silver aluminate [Pna21, no. 33] was studied in r²SCAN (remark: signs depend on the cell's orientation), where its piezoelectric modulus e15 equals -0.06 C m⁻², its piezoelectric modulus e24 equals -0.42 C m⁻², its piezoelectric modulus e31 equals -0.30 C m⁻², its piezoelectric modulus e32 equals -0.30 C m⁻² and its piezoelectric modulus e33 equals 0.58 C m⁻².
Within r²SCAN+rVV10, Bi2Br7Rb [P-1, no. 2] is found to have a √⟨u_a²⟩ of Rb at 298 K of 0.294 Å, a r.m.s. amplitude of vibration of rubidium parallel to the b axis at 298 K of 0.257 Å, a Rb c-axis RMS displacement at 298 K of 0.237 Å, a √⟨u_a²⟩ of Bi at 298 K of 0.164 Å, a r.m.s. amplitude of vibration of bismuth parallel to the b axis at 298 K of 0.173 Å and a Bi c-axis RMS displacement at 298 K of 0.153 Å.
Within r²SCAN+rVV10, As2Hg [P-3m1, no. 164] is found to have an average phonon frequency of 116 1/cm, a Debye temperature ΘD based on the mean phonon frequency ⟨ω⟩ of 222 K, a widest phononic band gap of 91 1/cm, a phonon zero-point energy EZP of 21.5 meV atom⁻¹ and a specific heat at constant volume at 298 K of 0.205 J g⁻¹ K⁻¹.
Within r²SCAN and HSE06, Ag2AuCuF6 [P-1, no. 2] is found to have an optical permittivity ε_opt of 3.37, a lattice contribution to the static dielectric constant of 4.12, a refractive index n of 1.83, a birefringence Δn of 0.135, a sub-gap reflectivity R of 0.087 and an electronic polarizability αe of 14.3 Å³ per formula unit.
BaC2F2O6Pb2 [R-3m, no. 166] was studied in r²SCAN+rVV10, where its calculated electronic band gap equals 4.7 eV.
Within r²SCAN, O7ScSi2Y [C2, no. 5] is found to have a highest LO frequency of the IR-active modes of 1128 1/cm.
Within r²SCAN, Cu3MgScSe4 [P-43m, no. 215] is found to have a specific heat at constant volume at 298 K of 0.367 J g⁻¹ K⁻¹.
CdZnSe2 [P-4m2] was studied in r²SCAN+rVV10, where its maximum phonon wavenumber equals 232 1/cm, its highest LO phonon frequency at Γ equals 232 1/cm, its average phonon frequency equals 139 1/cm, its Debye temperature ΘD based on the mean phonon frequency ⟨ω⟩ equals 266 K, its widest phononic band gap equals 0 1/cm and its phonon zero-point energy EZP equals 25.8 meV atom⁻¹.
In4As3P [P-43m] was studied in r²SCAN+rVV10, where its root-mean-square displacement of In along one axis at 0 K equals 0.042 Å, its root-mean-square displacement of As along one axis at 0 K equals 0.042 Å and its root-mean-square displacement of P along one axis at 0 K equals 0.050 Å.
O2SeSm2 [P-3m1, no. 164] (temperature: 600 K) was studied in r²SCAN, where its force from third-order IFCs as % of that from second-order IFCs at classical thermal displacements equals 21, its percentage contribution of four-phonon processes to the scattering of heat-carrying phonons equals 10 and its coherence contribution to lattice thermal conductivity in percent equals 3.
Within r²SCAN, PbBAsO5 [P31] is found to have an average Pb vibrational frequency ωav of 68 1/cm, an average B vibrational frequency ωav of 802 1/cm, an average As vibrational frequency ωav of 328 1/cm and an average O vibrational frequency ωav of 482 1/cm.
Within r²SCAN, hexagonal lithium phosphide (temperature: 300 K) is found to have a force from third-order IFCs as % of that from second-order IFCs at classical thermal displacements of 20, a percentage contribution of four-phonon processes to the scattering of heat-carrying phonons of 10 and a coherence contribution to lattice thermal conductivity in percent of 14.
samarium borate [P-1, no. 2] was studied in r²SCAN, where its maximum phonon wavenumber equals 1462 1/cm, its highest LO phonon frequency at Γ equals 1462 1/cm, its average phonon frequency equals 499 1/cm, its Debye temperature ΘD based on the mean phonon frequency ⟨ω⟩ equals 957 K, its widest phononic band gap equals 213 1/cm and its phonon zero-point energy EZP equals 92.7 meV atom⁻¹.
perovskite potassium cobalt fluoride was studied in r²SCAN+U and HSE06, where its optical permittivity ε_opt equals 2.26, its lattice contribution to the static dielectric constant equals 4.86, its refractive index n equals 1.50, its birefringence Δn equals 0.000, its sub-gap reflectivity R equals 0.040 and its electronic polarizability αe equals 4.73 Å³ per formula unit. In the lab, KCoF3 (Pm-3m) shows an electronic permittivity of 2.18 (infrared reflectivity fit) and a refractive index of 1.475 (at 589 nm).
Within r²SCAN, B4O11Sc2Sr2 [P-1, no. 2] is found to have a wavenumber of the most intense infrared band of 1346 1/cm, an intensity of the strongest infrared line of 3851 km/mol, a total integrated IR intensity of 19408 km/mol and a highest LO frequency of the IR-active modes of 1491 1/cm.
Within r²SCAN + spin-orbit coupling, p-type carriers in O5Y2Zr [Pnma, no. 62] is found to have a 600 K Seebeck coefficient when doped to 1e+18 carriers per cubic centimeter of 689 μV/K, a 600 K Seebeck coefficient when doped to 1e+19 carriers per cubic centimeter of 492 μV/K, a 600 K Seebeck coefficient when doped to 1e+20 carriers per cubic centimeter of 302 μV/K and a 600 K Seebeck coefficient when doped to 1e+21 carriers per cubic centimeter of 144 μV/K.